Computed values

wolframite-type MnMoO4 (P2/c) was studied in r2SCAN+U+rVV10, where its largest atomic moment equals 4.09 μB, its magnetisation equals 0.00 T and its lead of parallel spins over the best other order equals -7 meV per magnetic atom. Within DFT (r2SCAN), Cd15O8PdTe8 (C2, No. 5) is found to have a magnetic moment of 0.00 μB per atom. The (211) surface of Gd2Ru2O7 (Fd-3m) was studied in DFT (r2SCAN) (remark: may be polar), where its surface energy equals 1.68 J/m². CoScSi (Pnma, No. 62) was studied in DFT (r2SCAN), where its formation energy equals -0.79 eV per atom. Mg3(BO3)2 (Pnnm) was studied in DFT (r2SCAN), where its depth of the self-trapped hole's level equals 2.35 eV and its hole self-trapping energy equals 0.85 eV. LaNb3O9 (Cmcm, No. 63) was studied in DFT (r2SCAN), where its volume equals 13.4 Å³ per atom. A neutral vacancy on the Cd sublattice in Cd6O8Pb (Fm-3m, No. 225) (Cd-rich conditions) was studied in DFT (r2SCAN), where its formation energy equals 4.77 eV. Interstitial Br in Mg7Al22O40 (Cm) was studied in r2SCAN, against HSE06's band edges, where its defect's donor level, below the conduction-band bottom equals 3.16 eV, its defect's acceptor level, above the valence-band top equals 2.72 eV and its defect's deepest level, from the nearer band edge equals 2.72 eV. a hafnium(IV) oxide(1 0 2) slab (P4_2/nmc, No. 137) was studied in DFT (r2SCAN), where its surface energy equals 1.29 J/m². Within DFT (r2SCAN), a Ca2Ga3Zn(2 0 -1) slab (Cm, No. 8) is found to have an adsorption energy of whole N2 in r2SCAN of -0.28 eV. CsGeIO6 (P312, No. 149) was studied in hybrid DFT (HSE06), where its volume equals 16.8 Å³ per atom. As measured, BiTe (P-3m1) has a density of 8.16 g/cm³ (tsumoite, natural mineral, directly measured). tsumoite (bismuth monotelluride) was studied in r2SCAN+rVV10, where its density equals 8.00 g/cm³, its energy above competing phases equals 4 meV/atom, its cohesive energy equals 2.75 eV/atom and its states at Fermi level equals 0.02 per eV per atom. Cd2TeS (I-42d) was studied in r2SCAN+rVV10, where its elongation of the equilibrium shape equals 1, its flatness of the equilibrium shape equals 1.01, its share of the equilibrium shape on its main form of face equals 64 %, its mean surface energy of the equilibrium shape equals 0.452 J/m², its formation energy of a 5 nm particle equals -0.522 eV per atom and its sphericity of the equilibrium shape equals 0.91. Within DFT (r2SCAN), a Mg4NiSn(0 1 3) slab (Immm, No. 71) (nonmagnetic calculation) is found to have a work function of 3.52 eV. Within r2SCAN+rVV10, an AgAlP2Se6(0 0 1) slab (C2, No. 5) is found to have a surface energy of 0.14 J/m². Within DFT (PBEsol), Sc2TeY (Cmcm, No. 63) is found to have a formation energy of -0.70 eV per atom. Hf3FeSi3 (C2/m) was studied in DFT (r2SCAN), where its shear modulus equals 103 GPa and its Young's modulus equals 252 GPa. Within DFT (r2SCAN), Ge3O7 (P1, No. 1) (nonmagnetic calculation) is found to have a volume of 13.9 Å³ per atom. Experimentally, Cu2HgGeTe4 (I-42m) has a density of 6.783 g/cm³ (stannite, 300 K, X-ray). stannite Cu2HgGeTe4 (I-42m) was studied in hybrid DFT (HSE06), where its calculated least direct gap equals 0.42 eV, its calculated band gap with spin-orbit coupling equals 0.18 eV, its density equals 6.56 g/cm³ and its energy above competing phases equals -13 meV/atom. Measurements on GeMnTe4Tl2 (I-42m) find a volume of 30.70 Å³/atom (175 K, diffraction). GeMnTe4Tl2 (I-42m, No. 121) was studied in r2SCAN+rVV10, where its volume equals 31.0 Å³ per atom. Li in an interstitial position in rhombohedral perovskite lanthanum aluminium oxide was studied in the study of a defect (r2SCAN, against HSE06's band edges, with one trapped carrier's self-interaction removed), where its defect's formation energy in mid-gap, under the growth that favours it equals 1.58 eV and its interstitial's formation energy in mid-gap, from its element equals 1.38 eV. Within DFT (r2SCAN), C2SeTh2 (C2/c, No. 15) is found to have a density of 9.36 g/cm³, an energy above competing phases of -97 meV/atom, a cohesive energy of 7.04 eV/atom and a states at Fermi level of 0.31 per eV per atom. Within DFT (r2SCAN), Han purple (BaCuSi2O6) (I4_1/acd, No. 142) is found to have a density of 4.18 g/cm³, an energy above competing phases of -1 meV/atom and a cohesive energy of 5.93 eV/atom. Ba24Cr7O48Te (Cm, No. 8) was studied in DFT (r2SCAN), where its density equals 4.64 g/cm³, its energy above competing phases equals 52 meV/atom and its cohesive energy equals 5.23 eV/atom. As measured, CuInTe2 (I-42d) has a band gap of 0.95 eV (chalcopyrite, 298 K). Within hybrid DFT (HSE06), chalcopyrite copper indium ditelluride is found to have a calculated least direct gap of 1.02 eV. Within DFT (r2SCAN), In8Mo(PF6)7F6 (P-1) is found to have a formation energy of -2.61 eV per atom. Fe6Ga6Sm (Immm, No. 71) was studied in DFT (r2SCAN), where its shear modulus equals 70 GPa and its Young's modulus equals 175 GPa. A neutral O vacancy in La4Al3O10 (I4/mmm) (O-rich) was studied in DFT (r2SCAN), where its formation energy equals 6.48 eV. A Zn atom occupying a Ga lattice site in hexagonal digallium trisulfide was studied in r2SCAN, against HSE06's band edges, where its defect's deepest level, from the nearer band edge equals 0.86 eV and its dopant acceptor level above the valence-band top equals 0.86 eV. Within DFT (r2SCAN), GaNiTa4 (P4/mcc, No. 124) is found to have a magnetic moment of 0.00 μB per atom. The (001) surface of MgZr8 (Cmcm) was studied in DFT (r2SCAN), where its work function equals 4.10 eV. Within r2SCAN+rVV10, L1₂-ordered AgPt3 is found to have a bulk modulus of 236 GPa.